tetragonal Cu2 La1 Lu1 O2 Se2 [P4mm] (on the lattice of LaLuCu2O2Te2) was studied in r2SCAN+D3(BJ)-ATM, where its theoretical smallest direct gap equals 0.997 eV.

orthorhombic Ag1 In1 [Amm2] was studied in LDA (remark: doubtful), where its near-Fermi-level density of states (DOS, window half-width ≈ 0.2 eV) equals 0.378 states/eV per atom.

Within TM, orthorhombic NiB (nickel monoboride) [Pnma] is found to have a volume per atom of 7.9 Å³ per atom. When NiB (Cmcm) is measured, the volume is 8.02 Å³/atom (diffraction).

trigonal Au1 B1 [P-3m1] was studied in r²SCAN, where its volume per atom equals 13.0 Å³ per atom.

triclinic Ga1 In1 Li2 S3 Se1 [P1] was studied in r2SCAN+D3(BJ)-ATM, where its me* equals 0.32 m_e.

Within GGA-PBEsol, In2SeBr6 [I4/m] is found to have a me* of 0.46 m_e.

Within vdW-DF2, monoclinic Ag4 Ge2 S5 Te1 [Cm] is found to have an E_mix (ref. Ag2GeS3 and Ag2GeTe3, both Cmc21) of 9.586 meV per atom.

triclinic As1 In3 Te4 Zn1 [P1] was studied in r²SCAN (remark: without LO-TO splitting), where its highest phonon wavenumber at q = 0 (without LO–TO splitting) equals 218 1/cm.

Within GGA-PBEsol, YCu4Al [F-43m] (remark: doubtful) is found to have an e-ph coupling constant of 0.097 and an electronic mean free path at T = 300 K of 23.62 nm.

H2InCl5 [P1] was studied in HSE06+D3(BJ), where its theoretical band gap equals 4.92 eV.

trigonal Al1 As1 Se1 Si1 [P3m1] was studied in LDA, where its volume per atom equals 23.1 Å³ per atom.

Within rev-vdW-DF2, InLuZn [P-62m] (remark: doubtful: the pseudopotential, basis or grid may have caused an error) is found to have a frequency of the lowest Γ-point optical mode (negative values denote imaginary frequencies) of -66.86 1/cm.

Within AM05, trigonal Si7 Sn1 [P3m1] is found to have a volume per atom of 21.6 Å³ per atom.

Within LDA, orthorhombic SrGa2O4 (strontium gallate) [Pnma] (remark: doubtful: it includes the strain energy of another functional's geometry) is found to have a ΔEf of -2.50 eV/atom.

orthorhombic B2 La1 Rh1 Ru2 [Cmmm] was studied in PET-OMat-S (machine-learned potential), where its ΔEf equals -0.51 eV/atom.

Within PET-MAD-S 1.6 (machine-learned potential), Al6As5Sb [P3m1] is found to have a bulk modulus of 65 GPa.

Y2ZnPt3 [R-3m] was studied in MS1, where its volume per atom equals 18.1 Å³ per atom.

Within r²SCAN, rhombohedral Bi2 Ca1 Cu4 [R-3m] is found to have a ΔEf of -0.09 eV/atom.

tetragonal Sb1 Sc1 Zr1 [P4/nmm] was studied in HSEsol, where its theoretical band gap equals 0.00 eV.

Within RS-DDH, tetragonal Ba3 Ca1 Se4 [P4/mmm] (-3% uniaxial strain along [110]) is found to have a theoretical smallest direct gap of 3.060 eV.

Within GGA-PBEsol, cubic Al3 Pd2 Sn1 [Pn-3m] is found to have a vt (polycrystal) of 2.537 km s⁻¹ and a Debye temperature derived from elastic moduli of 322.6 K.

Ra2MgSeO6 [Fm-3m] was studied in HSE, where its me* equals 0.31 m_e.

monoclinic Li1 Na3 O4 Sr2 [Cm] was studied in GGA-PBEsol, where its density equals 3.617 g/cm³, its mean nearest-neighbour distance equals 2.246 Å, its unit-cell edge length a equals 14.05 Å, its lattice parameter b equals 3.637 Å, its c equals 6.325 Å and its β (conventional cell) equals 116.5 °.

tetragonal Co2 Cu1 Nb1 [P4/mmm] was studied in GGA-PBEsol, where its elastic stiffness coefficient c13 equals 191.7 GPa, its elastic stiffness coefficient c33 equals 336.6 GPa, its elastic stiffness coefficient c44 equals 139.8 GPa, its Voigt-Reuss-Hill Poisson ratio ν_VRH equals 0.295, its polycrystalline longitudinal sound velocity equals 6.331 km s⁻¹ and its vt (polycrystal) equals 3.412 km s⁻¹.

Within PBEsol+D4, trigonal Li6 O1 Te2 [P-3m1] is found to have a me* of 0.59 m_e.

TiPdGe [F-43m] (+1.5% biaxial strain in the (110) plane) was studied in LDA, where its strain-induced change in total energy equals 5.451 meV per atom and its mean in-plane stress σ∥ (positive = tensile) equals 3.706 GPa.

orthorhombic C2 Ge6 Pb1 Si7 [Imm2] was studied in MACE-MPA-0 (machine-learned potential) (remark: without LO-TO splitting), where its highest phonon wavenumber at q = 0 (without LO–TO splitting) equals 483 1/cm.

Within PBEsol+DMFT, orthorhombic Ir2 Mn1 [Cmmm] (+3.6% uniaxial strain along [010]) is found to have a largest persistent d-electron local moment in the paramagnet of 2.780 μ_B and a highest instantaneous on-site magnetic moment of the d electrons of 3.198 μ_B.

Y5Ag [P4/mmm] was studied in r²SCAN, where its density equals 5.039 g/cm³, its mean nearest-neighbour distance equals 3.353 Å, its unit-cell edge length a equals 3.573 Å, its c equals 14.26 Å and its average Ag-site bond length (8 nearest neighbors) equals 3.133 Å.

Within B1WC, monoclinic Br4 Cl2 Cs1 In1 Zn1 [C2] is found to have a theoretical band gap of 4.18 eV.

Y2AlSi3 [Imm2] was studied in PET-OMat-S (machine-learned potential), where its bulk modulus equals 79 GPa.

La2PAs [R-3m] was studied in rMS-RPBEl, where its theoretical band gap equals 0.00 eV.